First-principles data

When a neutral lithium vacancy in F<sub>6</sub>LiNb in R-3 (32-atom host supercell) is calculated with LAK, the total magnetization of the cell is 1 μB and the maximum spin magnetic moment on a single atom is 0.092 μB.
When S<sub>4</sub>SnTi in P-3m1 is calculated with PBE+D3(BJ), the length of lattice vector a is 3.530 Å and the c lattice constant is 11.33 Å.
We ran PBE+D3(BJ) on a sheet of Ta2PdS6 in C2/m (1 layer) and found that its mean nearest-neighbour distance is 2.408 Å, its out-of-plane distance between the outermost atoms is 3.675 Å, its length of lattice vector a is 3.252 Å and its lattice parameter b is 18.12 Å.
We ran PBE on N<sub>5</sub>Ta<sub>2</sub>W<sub>3</sub> in P-6m2 and found that its density of states within about 0.4 eV of the Fermi energy is 0.374 states/eV per atom.
We ran PBE on a free-standing 2D crystal of tetragonal FeTe in P4/nmm (3L) and found that its E<sub>vac</sub> − E<sub>F</sub> is 4.2 eV. As measured, FeTe (P4/nmm) has a work function of 4.43 eV (film, 10 layers, (001) face, UPS).
We ran PBE on GaAlSb2 in R3m and found that its calculated HOMO-LUMO energy gap ΔE<sub>HL</sub> is 0.167 eV.
We ran HSE06@PBE on the (100) surface of PdP2 in C2/c (5.9 Å film) (remark: doubtful: the step to a band edge, which was taken from another method's bands, may not hold here) and found that its ionization potential is 5.3 eV.
We ran PW91 on neutral antisite molybdenum on the tungsten sublattice (site 1 of 2) in MoN<sub>2</sub>W in P3m1 (-2% biaxial (0001) strain, 32-atom supercell, elemental reference states) (remark: doubtful: it includes the strain energy of another functional's geometry) and found that its ΔE<sub>f</sub> is -0.3 eV.
When CaPbF4 in P21/m is calculated with PBEsol+D3 (remark: doubtful: it includes the strain energy of another functional's geometry), the formation enthalpy is -3.3 eV per atom.
We ran r2SCAN on neutral antisite indium on the scandium sublattice (site 2 of 3) in InN<sub>4</sub>Sc<sub>3</sub> in Pmm2 (32-atom host supercell) and found that its mean radial displacement of the defect's first coordination shell (positive outward) is 0.046 Å and its largest displacement of a host atom is 0.093 Å.
When the (010) surface of PdAuSn8 in C222 (11.7 Å film) is calculated with PET-OMAD-S (machine-learned potential), the surface energy γ is 0.4 J m⁻².
When neutral antisite selenium on the platinum sublattice (site 2 of 2) in PdPtS<sub>2</sub>Se<sub>2</sub> in P-1 (24-atom cell, chemical potentials of the pure elements) is calculated with rev-vdW-DF2, the ΔE<sub>f</sub> is 1.5 eV.
When a (100) thin film of IrSi<sub>2</sub>Ti (roughly 8 angstroms thick, using the ordered phase's crystallographic axes, outermost iridium atoms replaced by ruthenium) is calculated with PBEsol, the density of states within about 0.2 eV of the Fermi energy is 0.593 states/eV per atom.
We ran r2SCAN on NiAs-type BiNi and found that its density of states within about 0.2 eV of the Fermi energy is 0.599 states/eV per atom and its Fermi-surface average of v<sub>F</sub> is 6.550 10⁵ m/s.
When a (11-20) thin film of Al<sub>2</sub>CTe (roughly 7 angstroms thick, using the ordered phase's crystallographic axes, outermost tellurium atoms replaced by selenium) is calculated with HSE06, the conduction band minimum below the vacuum level is 3.8 eV.
We ran EAM (force field) on Al<sub>5</sub>Ni(1 0 0) in Cmmm (t<sub>film</sub> = 5.9 Å) and found that its surface energy γ is 1.1 J m⁻².